First-principles data

tetragonal ordered Ba0.5Sr0.5Au (P4/mmm) by LDA+SOC (remark: doubtful) → mean Fermi velocity ⟨vF⟩ 4.225 10⁵ m/s
tetragonal CaZnLaAg (P4mm) by BEEF-vdW (remark: doubtful) → mean Fermi velocity ⟨vF⟩ 2.940 10⁵ m/s
SrCuAg (P-6m2) by WC (remark: doubtful) → mean Fermi velocity ⟨vF⟩ 6.720 10⁵ m/s
Pd3Zn (Pm-3m) by SCAN → mean Fermi velocity ⟨vF⟩ 3.774 10⁵ m/s
orthorhombic CaSrGaSi (Amm2) by DFT (LDA) (remark: doubtful) → mean Fermi velocity ⟨vF⟩ 3.510 10⁵ m/s
cubic vanadium (Im-3m), -0.75% uniaxial strain parallel to [111] by DFT-r2SCAN → mean Fermi velocity ⟨vF⟩ 4.119 10⁵ m/s, direction-averaged Drude plasma frequency 8.220 eV, intraband plasma energy for polarisation parallel to the basal plane 8.220 eV, intraband plasma frequency ωp (E ∥ c) 8.220 eV, ρ0λ averaged over transport directions 3.518 10⁻¹⁶ Ω m², ρ0λ within the basal plane 3.511 10⁻¹⁶ Ω m² [experiment: unstrained V (Im-3m): plasma energy 4.92 eV (from infrared Drude fit, optical), plasma energy 5.29 eV (from infrared Drude fit, optical), plasma energy 4.9 eV (295 K, Drude fit)]
tetragonal Ti3Cu (P4/mmm) by DFT-HSE06 (remark: doubtful) → mean Fermi velocity ⟨vF⟩ 3.545 10⁵ m/s
tetragonal Nb2MoZn (P4/mmm), -2.25% uniaxial deformation along [110], cell otherwise fixed by DFT-r2SCAN (remark: doubtful) → mean Fermi velocity ⟨vF⟩ 4.364 10⁵ m/s
tetragonal Sc2RuPd (P4/mmm) by AM05 → mean Fermi velocity ⟨vF⟩ 4.948 10⁵ m/s
cubic ScZrRuCu (F-43m) by DFT-PBEsol (remark: doubtful) → mean Fermi velocity ⟨vF⟩ 4.093 10⁵ m/s
Sc2AuIn (P4/mmm) by DFT-PBEsol (remark: doubtful) → mean Fermi velocity ⟨vF⟩ 3.179 10⁵ m/s
L1₂-ordered Pt3Ag, +0.8% uniaxial strain parallel to [001] by rVV10 → mean Fermi velocity ⟨vF⟩ 3.944 10⁵ m/s, E_strained − E_unstrained 0.323 meV/atom, uniaxial tensile stress (negative in compression) 0.766 GPa
rhombohedral ordered YTe0.5S0.5 (R3m) by DFT (LDA) → mean Fermi velocity ⟨vF⟩ 3.098 10⁵ m/s
cubic PtAg3 (Pm-3m), P = 4 GPa by SCAN → mean Fermi velocity ⟨vF⟩ 9.168 10⁵ m/s
InSnSb2 (R-3m) by PBEsol+SOC → mean Fermi velocity ⟨vF⟩ 9.395 10⁵ m/s
rhombohedral LuLaC2 (R-3m), keeping the LuLaO2 lattice by DFT (LDA) (remark: doubtful) → mean Fermi velocity ⟨vF⟩ 2.525 10⁵ m/s